Computed values

orthorhombic Ag$_2$Al$_4$CoNi in Pmmm, orthorhombic; GGA-PBEsol; average volume per atom: 13.7 Å³/atom
AlB2-type lutetium diboride; GGA-PBEsol; average volume per atom: 10.9 Å³/atom; vs experiment: volume 11.26 Å³/atom (diffraction)
orthorhombic CaMgPb$_2$Sr$_2$ in Pmc2$_1$, orthorhombic, superlattice period 1 + 1; SevenNet-0 (machine-learned potential); average volume per atom: 34.0 Å³/atom
rhombohedral FMoTe$_2$ in R$\bar{3}$m, rhombohedral; PET-MAD-S 1.6 (machine-learned potential); average volume per atom: 23.7 Å³/atom